Calculated properties

Formula; Symmetry; Case; Functional; Volume [Å3/atom]; expt.
Ga2 Hf1 O5; Cmcm; -; r²SCAN; 12.0; -
Ni1 Pd5 Te1; P4/mmm; -; r²SCAN; 16.5; -
O5 Ti1 Tl2; Pnma; -; r2SCANh; 12.7; -
Co1 O6 Sn1 W1; Pbcn; -; r2SCAN+U+rVV10; 11.2; -
In2 Mo1 O5; P21/c; -; r2SCAN+U; 12.1; -
Fe2 Lu2 Sc1 Si3; Cmcm; -; r²SCAN; 17.0; -
As3 Sc1 W1; Pnma; -; r2SCAN+rVV10; 18.2; -
Co6 Cr1 Si1 W4; R-3m; -; PBEsol; 11.8; -
As2 Se1 Y2 Zn1; R3m; -; r2SCAN+rVV10; 23.9; -
Rh1 Ta2 Zn1; P4/nmm; spin polarisation off; r²SCAN; 15.8; -
Pd7 Se2; P21/c; -; r²SCAN; 15.8; volume 15.45 Å³/atom (diffraction)
chalcopyrite ZnSiP2; I-42d; -; LAK; 19.4; -
Mo1 N4 Ti3; Pm-3m; -; r²SCAN; 9.6; -
Hf1 Pt1 Se6 Te1; P1; -; r2SCAN+rVV10; 26.3; -
Cu2 Hf1 O4; I41/a; -; r²SCAN; 10.1; -
Ba2 Sb6 Si1; R-3m; -; r²SCAN; 31.0; -